{"formula": "Sr₂Fe₃O₅", "sg": "Cmmm", "case": "NSP calculation", "xc": "r2SCAN", "N(E) within ~0.4 eV of EF [states/eV per atom]": 1.142, "ΔE relative to the FM-initialized calculation [meV per Fe atom]": 1490}
{"formula": "Nb₃MoRu₂", "sg": "P4/mmm", "case": "+1.5% [001] uniaxial strain", "xc": "revTPSS", "volume per atom [Å³/atom]": 16.0}
{"formula": "Ti₃Si₅C₈", "sg": "P3m1", "case": "under biaxial strain of -2% in the (112̄0) plane", "xc": "HSE06", "unit-cell edge length a [angstrom]": 3.124, "c [angstrom]": 20.40, "ρ [g/cc]": 3.603, "average distance from each atom to its closest neighbor [angstrom]": 1.883, "shortest Si–neighbor distance in the first coordination shell [angstrom]": 1.837, "longest Si–neighbour distance in the first coordination sphere [angstrom]": 1.918}
{"formula": "2Ha-tantalum(IV) selenide", "case": "-2.4% [11̄00] uniaxial strain", "xc": "r2SCAN+D3(BJ)", "N(E) within ~0.2 eV of EF [states/eV per atom]": 0.762, "ΔE vs. the undeformed cell [meV atom⁻¹]": 5.863, "tension-positive uniaxial stress [GPa]": -3.557}
{"formula": "C₈H₁₀", "sg": "P2₁/c", "case": "P = 4 GPa", "expt.": "C8H10 (P21/c): a = 5.614, b = 14.97 Å (160 K, X-ray diffraction, on the paper's own axes)", "xc": "HSE06+D3", "unit-cell edge length a [angstrom]": 5.113, "b-axis length [angstrom]": 13.32, "c [angstrom]": 8.343, "ρ [g/cc]": 1.387, "average distance from each atom to its closest neighbor [angstrom]": 1.100, "shortest H–neighbor distance in the first coordination shell [angstrom]": 1.077}
{"formula": "InAl₅As₄P₂", "sg": "P3m1", "xc": "SCAN", "conduction-band effective mass [m_0]": 0.39}
{"formula": "UCu2Ge2", "sg": "P4/nmm", "xc": "PET-OMat-S (machine-learned potential)", "volume per atom [Å³/atom]": 17.0}
{"formula": "Bi₂LaGaO₆", "sg": "R3", "case": "using the Bi₂LaAlO₆ cell parameters", "xc": "DD-RSH-CAM", "theoretical minimum direct band gap [eV]": 4.672, "median of the energy distribution of optical transitions [eV]": 8.212}
{"formula": "Cd₂SiGeO₆", "sg": "R3̄", "case": "R3̄ ordering, 0% unlike pairs", "xc": "PBEsol", "theoretical Eg [eV]": 1.98}
{"formula": "RbY₂TlSe₄", "sg": "P6̄m2", "xc": "HSE06", "unit-cell edge length a [angstrom]": 4.187, "c [angstrom]": 15.74, "ρ [g/cc]": 5.443, "average distance from each atom to its closest neighbor [angstrom]": 3.007, "shortest Se–neighbor distance in the first coordination shell [angstrom]": 2.880, "longest Se–neighbour distance in the first coordination sphere [angstrom]": 2.881}
{"formula": "GaAl₃P₂Sb₂", "sg": "Amm2", "case": "-3% [001] uniaxial strain", "xc": "DD-RSH-CAM", "theoretical minimum direct band gap [eV]": 1.131}
{"formula": "ZnCd₄Se₅", "sg": "I4̄", "xc": "PBEsol", "lowest zone-center optical phonon frequency (negative if imaginary) [cm^-1]": 49.10}
{"formula": "Sr₆SnSiNF", "sg": "F4̄3m", "xc": "r2SCAN", "Hill-averaged Poisson ratio": 0.178, "longitudinal sound velocity vl (polycrystalline) [km/s]": 4.565, "speed of sound (shear waves, polycrystal) [km/s]": 2.857, "θD^el [K]": 310.4}
{"formula": "HfZrIrCo", "sg": "F-43m", "xc": "MACE-MPA-0 (machine-learned potential)", "remark": "not the ground state", "Hill-averaged shear modulus GH [GPa]": 40.53, "E_Hill [GPa]": 112.4, "elastic modulus C11 [GPa]": 208.3, "elastic modulus C12 [GPa]": 144.7, "elastic modulus C44 [GPa]": 47.67, "Hill-averaged Poisson ratio": 0.387}
{"formula": "C18H10Cl2O2S2", "sg": "P-1", "case": "at 1 GPa", "expt.": "C18H10Cl2O2S2 (P-1) at ambient pressure: volume = 11.20 Å³/atom (130 K, diffraction)", "xc": "HSE06+D3", "volume per atom [Å³/atom]": 10.7}
{"formula": "HfTiAsSb", "sg": "P3m1", "case": "P3m1 ordering, 25% unlike pairs", "xc": "HSE06", "N(E) within ~0.4 eV of EF [states/eV per atom]": 0.438}
{"formula": "gallium sesquioxide (Ga₂O₃)", "sg": "Pnma", "expt.": "Ga2O3 (β, C2/m): band gap = 4.85 eV (approximate)", "xc": "TPSSh", "theoretical Eg [eV]": 2.59}
{"formula": "Ag2ZnBr2I2", "sg": "P1", "xc": "r2SCAN", "B0 [GPa]": 16}
{"formula": "HoSCl", "sg": "Pmmn", "case": "+0.75% [001] uniaxial strain", "xc": "rev-vdW-DF2", "remark": "doubtful", "ΔE vs. the undeformed cell [meV atom⁻¹]": -0.026}
{"formula": "Pt₂AuAl", "sg": "P4/mmm", "xc": "r2SCAN", "lowest zone-center optical phonon frequency (negative if imaginary) [cm^-1]": 62.37}
{"formula": "LiCoC₂O₆", "sg": "R3̄", "xc": "PBEsol", "B0 [GPa]": 89}
{"formula": "titanium orthosilicate (TiSiO₄)", "sg": "Cmmm", "xc": "CHGNet 0.3.0 (machine-learned potential)", "volume per atom [Å³/atom]": 9.3}
{"formula": "Rh₂B₃", "sg": "P6₃/mmc", "xc": "PBEsol", "theoretical Eg [eV]": 0.00}
{"formula": "Ba2CuBr6", "sg": "I4/mmm", "xc": "OFR2", "N(E) within ~0.2 eV of EF [states/eV per atom]": 0.336}
{"formula": "silicon(IV) oxide (SiO₂)", "sg": "P6₂22", "case": "-1.6% [0001] uniaxial strain", "expt.": "SiO2 (amorphous): electron mass = 0.5 m_e (film, tunnelling effective mass, thermally grown thin oxide, Fowler-Nordheim tunnelling)", "xc": "PBEsol", "conduction-band effective mass [m_0]": 0.53}
{"formula": "CSe2", "sg": "Cmce", "case": "at 1 GPa", "xc": "rVV10", "volume per atom [Å³/atom]": 25.7}
{"formula": "Cs4RbKSb2", "sg": "P-6m2", "xc": "SCAN0", "theoretical Eg [eV]": 1.31}
{"formula": "AgZn₂InSe₄", "sg": "Pm", "xc": "r2SCAN", "remark": "without LO-TO splitting", "highest Γ-point phonon frequency [cm^-1]": 233}
{"formula": "C₄H₁₂Cl₂PtS₂", "sg": "P2₁/c", "case": "P = 1.5 GPa", "xc": "LDA", "remark": "doubtful", "conduction-band effective mass [m_0]": 1.41}
{"formula": "CaPtSe₃", "sg": "P6₃/mmc", "xc": "HLE17", "remark": "doubtful: the gap is so narrow that the bands may be crossed or inverted", "theoretical minimum direct band gap [eV]": 0.486}
{"formula": "CuCrSnSe4", "sg": "Imma", "expt.": "CuCrSnSe4 (cubic, Fd-3m): density = 5.94 g/cm³ (experimental density)", "xc": "r2SCAN", "ρ [g/cc]": 5.905, "average distance from each atom to its closest neighbor [angstrom]": 2.480, "unit-cell edge length a [angstrom]": 7.539, "b-axis length [angstrom]": 7.667, "c [angstrom]": 10.71, "mean distance between the chromium site and the 6 closest atoms [angstrom]": 2.570}
{"formula": "Pt₂Ni₂Ge₃Si", "sg": "Pm", "xc": "LDA", "volume per atom [Å³/atom]": 14.2}